## 6R-tantalum(IV) selenide, point defect Pd(Ta) (site 2 of 2), 1 in every 8 substituted
HSE06+D3(BJ) results
density of states within about 0.4 eV of the Fermi energy: 0.250 states/eV per atom

## KB2TaO6 (Pmn21), N substituting for O (site 2 of 4), 1 in 24
r²SCAN results
total magnetic moment per cell: 1 Bohr magnetons
highest spin moment of any atom: 0.669 Bohr magnetons

## V2WMo2(0001) (#166), thickness t = 8.9 Å
GGA-PBEsol results
density of states within about 0.2 eV of the Fermi energy: 0.926 states/eV per atom

## MnNi3(0001) (#194), thickness t = 4.0 Å
GGA-PBEsol results
highest spin moment of any atom: 3.554 Bohr magnetons

## Cs2NbClI5 (#107)
GGA-PBEsol results
density of states within about 0.4 eV of the Fermi energy: 0.753 states/eV per atom

## Nb (niobium metal) (#194), vanadium at a substitutional site (16-fold site), 1 in every 36 substituted
r²SCAN results
density of states within about 0.4 eV of the Fermi energy: 0.820 states/eV per atom

## SrCa2Ir (Cmcm), (001) surface, 13.8 Å film
GGA-PBEsol results
work function: 2.78 eV

## Pd7GaAs2(1 0 0) (#139), thickness t = 3.9 Å
GGA-PBEsol results
work function: 4.84 eV

## BeCdSe2 (#31), point defect B(Be), 1 in every 8 substituted
PET-MAD-S 1.6+D3(BJ) (machine-learned potential) results
substitutional energy: 2.73 eV

## hexagonal diamond elemental silicon (#194)
r2SCANh results
theoretical largest gap near E_F: 1.024 eV
theoretical HOMO-LUMO energy gap ΔE_HL: 1.024 eV
experiment: band gap 1.2 eV (4-layer polytype, optical transmission)

## Ti3IrO (#140), point defect In(Ir), 1 in every 8 substituted
GGA-PBEsol results
density of states within about 0.4 eV of the Fermi energy: 0.862 states/eV per atom

## Sc2InAlC (#123)
HSE results
enthalpy of formation: -0.58 eV/atom